| crystal | symmetry | case | method | calculated electronic band gap [eV] | measured |
|---|---|---|---|---|---|
| Zr3S2Se2Te2 | C2 | - | HSE | 0.68 | - |
| Ba2AlNbO6 | P4/mmm, no. 123 | - | PBE0@PBE | 3.08 | - |
| MgHg2Te3 | I-4m2, no. 119 | (100) surface plane, d_slab = 9.2 Å | GGA-PBE | 1.01 | - |
| lautite (CuAsS) | - | (010) surface plane, d_slab = 7.5 Å | DFT-LDA | 0.00 | - |
| BAl3Sb2As2 | Amm2, no. 38 | - | GGA-PBE | 0.00 | - |
| chalcopyrite AgGaS2 | - | (110) surface plane, d_slab = 8.2 Å | GGA-PBE | 1.58 | bulk AgGaS2 (I-42d): band gap = 2.65 eV |
| beta-GaSe | P63/mmc | - | GLLB-SC | 1.58 | band gap = 2.0 eV |
| Ga2AlP3 | I-4m2, no. 119 | (100) surface plane, d_slab = 7.7 Å | HSE06@PBE | 2.00 | - |
| baddeleyite-type NbNO | - | (001) surface plane, d_slab = 10.2 Å | PBE0@PBE | 3.61 | NbNO (P21/c): optical gap = 2.1 eV (at an unstated temperature, on a film) |
| PtNi3Al4 | P4/mmm, no. 123 | (110) surface plane, d_slab = 10.2 Å | WC | 0.00 | - |
| Sb2S3 | - | freestanding sheet | r²SCAN | 1.41 | - |
| CsICl2 | R-3m, no. 166 | (11-20) surface plane, d_slab = 15.0 Å | PBE+D3(BJ) | 2.01 | - |